Calculated properties

| formula | symmetry | case | functional | result | experiment |
|---|---|---|---|---|---|
| RuSn2 | I4/mcm | under 20 GPa | r²SCAN | a 6.157 angstrom; unit-cell parameter c 5.549 angstrom; calculated density 10.69 g/cm3; average nearest-neighbor distance ⟨dNN⟩ 2.694 angstrom; min. Ru–1NN distance 2.694 angstrom; distance from Ru to its farthest first-shell neighbor 2.774 angstrom | RuSn2 (I4/mcm) at ambient pressure: a = 6.389, c = 5.693 Å (diffraction) |
| Gd5Ga2As | Amm2 | - | PBE+U | a 6.462 angstrom; lattice parameter b 15.15 angstrom; unit-cell parameter c 8.726 angstrom | - |
| Co3PtSi4 | R3 | - | GGA-PBEsol | a 6.350 angstrom; unit-cell parameter c 7.883 angstrom; calculated density 8.764 g/cm3; average nearest-neighbor distance ⟨dNN⟩ 2.342 angstrom | - |
| ZnSiAsSb | R3m | ε_biax = +0.5% in the (0001) plane | GGA-PBE | a 4.192 angstrom; unit-cell parameter c 20.36 angstrom; calculated density 4.664 g/cm3; average nearest-neighbor distance ⟨dNN⟩ 2.530 angstrom; min. As–1NN distance 2.501 angstrom; distance from As to its farthest first-shell neighbor 2.571 angstrom | - |
| LaNi3 | R-3m | uniaxially strained by -2% along [1-100] | GGA-PBEsol | a 4.905 angstrom; unit-cell parameter c 24.75 angstrom; calculated density 8.993 g/cm3; average nearest-neighbor distance ⟨dNN⟩ 2.544 angstrom; min. Ni–1NN distance 2.426 angstrom; distance from Ni to its farthest first-shell neighbor 2.567 angstrom | unstrained LaNi3 (hexagonal, R-3m): a = 5.083, c = 25.09 Å |
| IrPt3Si4 | Pm | - | r²SCAN | a 5.511 angstrom; lattice parameter b 3.595 angstrom; unit-cell parameter c 5.988 angstrom; calculated density 12.45 g/cm3; average nearest-neighbor distance ⟨dNN⟩ 2.409 angstrom; lattice parameter β (conventional cell) 90.37 ° | - |
| CdAl2Bi2 | Cmmm | - | r²SCAN | a 3.333 angstrom; lattice parameter b 25.76 angstrom; unit-cell parameter c 3.131 angstrom; calculated density 7.221 g/cm3; average nearest-neighbor distance ⟨dNN⟩ 2.859 angstrom | - |
| Zn3GaN | Pm-3m | - | GGA-PBEsol | a 4.123 angstrom; calculated density 6.629 g/cm3; average nearest-neighbor distance ⟨dNN⟩ 2.232 angstrom | - |
| ordered In0.625Al0.375N | C2/m | C2/m site ordering, fraction of unlike pairs = 50% | r²SCAN | a 10.95 angstrom; lattice parameter b 6.292 angstrom; unit-cell parameter c 5.431 angstrom; calculated density 7.214 g/cm3; average nearest-neighbor distance ⟨dNN⟩ 2.163 angstrom; lattice parameter β (conventional cell) 109.3 ° | - |
| stishovite (SiO2) | P42/mnm | - | GGA-PBE | a 4.234 angstrom; unit-cell parameter c 2.693 angstrom; calculated density 4.133 g/cm3; average nearest-neighbor distance ⟨dNN⟩ 1.775 angstrom; min. Si–1NN distance 1.775 angstrom; distance from Si to its farthest first-shell neighbor 1.837 angstrom | a = 4.179, c = 2.665 Å (powder), density = 4.287 g/cm³ (stishovite) |
| ordered Hf0.25Zr0.75O2 | R-3m | under 7.5 GPa | GGA-PBE | a 3.578 angstrom; unit-cell parameter c 35.06 angstrom; calculated density 7.435 g/cm3; average nearest-neighbor distance ⟨dNN⟩ 2.188 angstrom; min. Zr–1NN distance 2.192 angstrom; distance from Zr to its farthest first-shell neighbor 2.196 angstrom | - |
| ordered Sc0.625In0.375N | Pmm2 | - | GGA-PBE | a 3.259 angstrom; lattice parameter b 9.195 angstrom; unit-cell parameter c 6.464 angstrom; calculated density 5.840 g/cm3; average nearest-neighbor distance ⟨dNN⟩ 2.256 angstrom; min. N–1NN distance 2.215 angstrom | - |